Compound  Space group  Case  experimental value  Functional  Remark  Result
gallium aluminum selenide Ga3AlSe4  P63mc, No. 186  neutral missing Al atom, 48-atom simulation cell  -  HSE06+D3(BJ)  -  computed largest energy gap near the Fermi level 1.427 eV; computed gap between the highest occupied and lowest unoccupied levels 0.000 eV
InAlSe3  Cc  Zn substituting for In, 1 in 6  -  rVV10  -  computed largest energy gap near the Fermi level 0.709 eV; computed gap between the highest occupied and lowest unoccupied levels 0.000 eV
ZnSnSb2  I-42d  -  band gap = 0.4 eV (chalcopyrite, 298 K)  HSE06  -  computed largest energy gap near the Fermi level 0.580 eV; computed gap between the highest occupied and lowest unoccupied levels 0.580 eV
zinc iridium fluoride ZnIrF6  R-3, No. 148  neutral Cu in an interstitial position, 32-atom simulation cell  -  r2SCAN+D3(BJ)-ATM  -  computed largest energy gap near the Fermi level 2.241 eV; computed gap between the highest occupied and lowest unoccupied levels 0.000 eV
Ca3ZnMnO6  R-3c  In substituting for Zn, 1 in 4  -  PBEsol  not the ground state  computed largest energy gap near the Fermi level 1.495 eV; computed gap between the highest occupied and lowest unoccupied levels 0.000 eV
beryllium mercury zinc sulfide Be2HgZnS4  Cm, No. 8  -  -  HSE06  -  computed largest energy gap near the Fermi level 2.819 eV; computed gap between the highest occupied and lowest unoccupied levels 2.819 eV
ZrGeO4  I41/a, No. 88  Si dopant on an O site, Si doping level: 6.25%  -  HISS+SOC  -  computed largest energy gap near the Fermi level 3.112 eV; computed gap between the highest occupied and lowest unoccupied levels 3.112 eV
CuAsO4  C2/c, No. 15  N dopant on an O site (site 2 of 2), N doping level: 3.12%  -  HSE06  -  computed largest energy gap near the Fermi level 2.413 eV; computed gap between the highest occupied and lowest unoccupied levels 2.413 eV; total spin moment ms of the cell 1 μB; largest atomic spin magnetic moment 0.825 μB
zinc aluminum selenide ZnAl2Se4  P-42m, No. 111  neutral native Se interstitial, 56-atom simulation cell  ZnAl2Se4 (I-4): band gap = 3.52 eV (at 13 K, by optical spectroscopy, on a single crystal)  HSE06  -  computed largest energy gap near the Fermi level 2.554 eV; computed gap between the highest occupied and lowest unoccupied levels 2.554 eV
CuBS2  I-42d  As substituting for B, 1 in 10  CuBS2 (I-42d): optical gap = 3.61 eV (at an unstated temperature, by diffuse reflectance, on a powder)  PBEsol  -  computed largest energy gap near the Fermi level 1.038 eV; computed gap between the highest occupied and lowest unoccupied levels 1.038 eV
chalcopyrite ZnSnP2  I-42d, No. 122  -  band gap = 1.66 eV  GW (G0W0 from r2SCAN)  -  computed largest energy gap near the Fermi level 1.630 eV; computed gap between the highest occupied and lowest unoccupied levels 1.630 eV
Zn4S3Se  Cm, No. 8  neutral missing S atom (site 1 of 6), 32-atom simulation cell  -  r2SCAN  -  computed largest energy gap near the Fermi level 1.995 eV; computed gap between the highest occupied and lowest unoccupied levels 1.995 eV
black P  -  -  band gap = 0.3 eV (black phosphorus, direct)  HSE06+D3(BJ)  -  computed largest energy gap near the Fermi level 0.412 eV; computed gap between the highest occupied and lowest unoccupied levels 0.412 eV
ScAg2GaS4  I-4  -  -  LDA  -  computed largest energy gap near the Fermi level 1.698 eV; computed gap between the highest occupied and lowest unoccupied levels 1.698 eV
In5Ga3Te4Se4  Pm, No. 6  -  -  HSE03  -  computed largest energy gap near the Fermi level 0.865 eV; computed gap between the highest occupied and lowest unoccupied levels 0.865 eV
Rb2LiAs  Cmcm  -  -  DSH  -  computed largest energy gap near the Fermi level 1.627 eV; computed gap between the highest occupied and lowest unoccupied levels 1.627 eV
KNaEuNbO5  P4/nmm, No. 129  W dopant on a Nb site, substituted fraction x = 1/4  -  PBE0  doubtful  computed largest energy gap near the Fermi level 3.428 eV
TlSbO3  R-3, No. 148  Cl dopant on an O site, substituted fraction x = 1/18  -  r2SCANh  -  computed largest energy gap near the Fermi level 1.599 eV; computed gap between the highest occupied and lowest unoccupied levels 1.477 eV; total spin moment ms of the cell 1 μB; largest atomic spin magnetic moment 0.161 μB
magnesium copper vanadium oxide MgCuVO4  Cmcm, No. 63  Ti dopant on a vanadium site, substituted fraction x = 1/6  -  r2SCAN  -  computed largest energy gap near the Fermi level 1.237 eV; computed gap between the highest occupied and lowest unoccupied levels 0.000 eV
tin germanide SnGe15  Cm, No. 8  neutral Sn antisite on the Ge site (site 14 of 15), 48-atom simulation cell  -  r2SCAN0  -  computed largest energy gap near the Fermi level 0.885 eV; computed gap between the highest occupied and lowest unoccupied levels 0.885 eV
magnesium vanadium oxide MgVO3  Cmcm, No. 63  As dopant on a vanadium site, substituted fraction x = 1/6  -  HSE06  doubtful  computed largest energy gap near the Fermi level 1.796 eV
tetragonal scheelite BiVO4  -  Ti dopant on a vanadium site, substituted fraction x = 1/4  -  rVV10+U  -  computed largest energy gap near the Fermi level 2.208 eV; computed gap between the highest occupied and lowest unoccupied levels 0.000 eV
α-Si3N4  -  Li dopant on a Si site (site 1 of 2), substituted fraction x = 1/24  undoped Si3N4 (P31c): optical gap = 5.6 eV (powder, diffuse reflectance edge)  HSE06  -  computed largest energy gap near the Fermi level 4.066 eV; computed gap between the highest occupied and lowest unoccupied levels 1.226 eV; total spin moment ms of the cell 3 μB; largest atomic spin magnetic moment 0.582 μB
Zn2HfO4  Pbam  Ta substituting for Hf, 1 in 4  -  HSE06  -  computed largest energy gap near the Fermi level 3.154 eV; computed gap between the highest occupied and lowest unoccupied levels 0.803 eV; total spin moment ms of the cell 1 μB; largest atomic spin magnetic moment 0.726 μB